Computed values

Mn2BaN2 (P2_1/m) by DFT-r2SCAN -> mean atomic volume 15 Å³ per atom
Sr2SBr2 (R-3m) by r2SCAN+rVV10 -> mean atomic volume 32 Å³ per atom
MnCuOSe (P1) by r2SCAN+rVV10 -> mean atomic volume 16 Å³ per atom
BiSbPo2Te (P2_1/m) by r2SCAN+rVV10 -> mean atomic volume 35 Å³ per atom
ZrMnO3 (Pnma) by r2SCAN+U -> mean atomic volume 12 Å³ per atom
CSb7 (C2/m) by r2SCAN+rVV10 -> mean atomic volume 28 Å³ per atom
FeTiO3 (P-1) by r2SCAN+U -> mean atomic volume 11 Å³ per atom [experiment: FeTiO3 (R-3): volume = 10.53 Å³/atom (diffraction)]
OsNa2F7 (Fd-3m) by DFT-r2SCAN -> mean atomic volume 13 Å³ per atom
IrLi2TeSe5 (Cmmm) by DFT-r2SCAN -> mean atomic volume 23 Å³ per atom
PtPdCo6 (P-6m2) by DFT-r2SCAN -> mean atomic volume 12 Å³ per atom
GaMnMg2LaP4 (Cm) by r2SCAN+rVV10 -> mean atomic volume 21 Å³ per atom
Ti3Zn2O8 (P-4) by DFT-r2SCAN -> mean atomic volume 15 Å³ per atom
AlNiBaSi2 (P4/nmm) by DFT-r2SCAN -> mean atomic volume 20 Å³ per atom
Sr3MoTe5 (P21/m) by DFT-r2SCAN -> mean atomic volume 34 Å³ per atom
CsBaBi (Pnma) by r2SCAN+rVV10 -> mean atomic volume 49 Å³ per atom
La2TiAu4O2 (P21/m) by DFT-r2SCAN -> mean atomic volume 19 Å³ per atom
AuZrMg2 (Pmc2_1) by DFT-r2SCAN -> mean atomic volume 20 Å³ per atom
VNbS4 (Pmma) by r2SCAN+rVV10 -> mean atomic volume 19 Å³ per atom
Ni2SbP (Pmmn) by r2SCAN+rVV10 -> mean atomic volume 15 Å³ per atom
Be3CaO4 (Pca2_1) by DFT-r2SCAN -> mean atomic volume 9 Å³ per atom
Hf2PtS5 (Cmcm) by r2SCAN+rVV10 -> mean atomic volume 22 Å³ per atom
Rb5CsTe3 (Pnma) by HSEsol -> mean atomic volume 46 Å³ per atom
TiCa3OS4 (P-1) by DFT-r2SCAN -> mean atomic volume 20 Å³ per atom
Rh3CrO6 (Pc) by r2SCAN+U -> mean atomic volume 10 Å³ per atom
SrLa2NiTe5 (Pmmm) by DFT-r2SCAN -> mean atomic volume 42 Å³ per atom
AlNbZr (P6mm), spin-paired calculation by DFT-r2SCAN -> mean atomic volume 19 Å³ per atom
SnBiCl5 (P2_1) by r2SCAN+rVV10 -> mean atomic volume 26 Å³ per atom
PdAg2S (Cmcm) by r2SCAN+rVV10 -> mean atomic volume 17 Å³ per atom
Ga2SiS5 (P2) by r2SCAN+rVV10 -> mean atomic volume 21 Å³ per atom
Ba3Nb5O15 (P4/mbm) by DFT-r2SCAN -> mean atomic volume 14 Å³ per atom
Zr2Re2OsZn (Cmcm) by DFT-r2SCAN -> mean atomic volume 17 Å³ per atom
VNbCrO6 (P4_2nm) by r2SCAN+U -> mean atomic volume 10 Å³ per atom